compound & symmetry & case & theory & remark & ionization energy [eV] & experiment \\
\hline
PbTe & - & (010) film, about 8 Å thick, with S for the outermost Te & HSEsol & - & 5.2 & - \\
trigonal Mg₃P₂ (11-20) & P-3m1 & d_slab = 10.3 Å & DFT (r2SCAN) & - & 4.5 & - \\
monoclinic Sn₃S₂Se₄ & Cm & 2D sheet, number of layers: 2 & DFT-LDA & doubtful & 5.9 & - \\
monoclinic ordered In₀.₅Al₀.₅P (010) & Cm & d_slab = 4.0 Å & HSE06@PBE & - & 6.3 & - \\
wurtzite ZnS & P63mc & (11-20) surface, 7.7 Å film & r²SCAN+rVV10 & - & 6.5 & ZnS (phase not stated): ionisation energy 7.5 eV \\
trigonal ordered Cd₀.₅Zn₀.₅S (11-20) & P3m1 & d_slab = 7.9 Å & DFT (PBEsol) & - & 6.1 & - \\
ZrHf3O8 & Cmmm & (100) surface, 10.3 Å film & DFT (PBEsol) & - & 7.0 & - \\
ordered W₀.₅Mo₀.₅S₂ & - & 2D sheet & rSCAN & - & 5.9 & - \\
orthorhombic PbSn₃O₈ (010) & Cmmm & d_slab = 10.3 Å & r²SCAN+D3(BJ) & - & 7.5 & - \\
Hf₃S₅Te & - & 2D sheet & DFT (PBEsol) & doubtful & 5.2 & - \\
orthorhombic ordered GeS₀.₅Se₀.₅ & Pmc2₁ & 2D sheet, 1 monolayer & optB86b-vdW & - & 4.9 & GeS0.5Se0.5 (alloy, Pnma): ionisation energy 5.6 eV (XPS) \\
rock-salt YN (001) & - & d_slab = 7.4 Å & DFT (PBEsol) & - & 3.2 & - \\
cubic ZrNF (110) & F-43m & d_slab = 7.3 Å & DFT (PBEsol) & - & 5.3 & - \\
diamond cubic Si (111) & - & H-terminated 15.8 Å slab & HSEsol & - & 5.1 & - \\
monoclinic Mo₂SSe₂Te & P2₁/m & 2D sheet, 1 monolayer & r²SCAN+D3(BJ) & doubtful & 5.3 & - \\
chalcopyrite CuInSe₂ (110) & - & d_slab = 4.1 Å & PBE+D3 & - & 5.2 & CuInSe2 (I-42d): ionisation energy 5.65 eV (single crystal, (011) face, photoelectron spectroscopy) \\
MoSTe & - & sheet & DFT-LDA & doubtful & 6.1 & - \\
sphalerite-type CdSe (110) & - & d_slab = 17.2 Å & PBE0@PBE & - & 6.6 & CdSe (wurtzite, P63mc): ionisation energy 6.62 eV ((110) face, photothreshold) \\
trigonal WSSe & P-3m1 & 2D sheet, number of layers: 3 & PBE0@PBE & doubtful & 5.8 & - \\
rhombohedral AlBN₂ (11-20) & R3m & d_slab = 5.7 Å & rSCAN & - & 5.6 & - \\
tetragonal LiMnAsO₄ (100) & I-4 & d_slab = 10.0 Å & DFT (PBE) & - & 6.0 & - \\
monoclinic Cd₃HgZnTe₅ (010) & Cm & d_slab = 9.1 Å & DFT (PBEsol) & - & 5.2 & - \\
orthorhombic ZnSiN₂ (010) & - & d_slab = 12.6 Å & PBE+D3(BJ) & - & 6.0 & - \\
baddeleyite TiO₂ (100) & - & d_slab = 4.7 Å & rev-vdW-DF2 & - & 7.9 & TiO2 (phase not stated): ionisation energy 7.3 eV \\
monoclinic GeSiN₂O (010) & Cm & d_slab = 7.5 Å & HSEsol & - & 7.4 & - \\
matlockite-type BaFCl (100) & - & d_slab = 4.4 Å & DFT-LDA & - & 7.6 & - \\
ZnSnAs2 & P3m1 & (11-20) surface, 4.2 Å film & DFT-LDA & - & 5.4 & - \\
rhombohedral KBrF₆ (11-20) & R-3 & d_slab = 7.6 Å & HSE06@PBE & - & 9.5 & - \\
zinc-blende CdS (110) & - & d_slab = 10.4 Å & PW91 & - & 6.0 & CdS (phase not stated): ionisation energy 6.7 eV (single crystal, (110) face, 1x1 surface) \\
orthorhombic ordered Sn₀.₅Ge₀.₅O₂ (010) & Cmmm & d_slab = 6.6 Å & HSE06@PBE & - & 9.1 & - \\
Ga4AlP4As & Imm2 & (100) surface, 5.8 Å film & PBE+D3(BJ) & - & 5.4 & - \\
rhombohedral ordered CaSe₀.₅Te₀.₅ (11-20) & R-3m & d_slab = 6.5 Å & DFT-LDA & - & 3.8 & - \\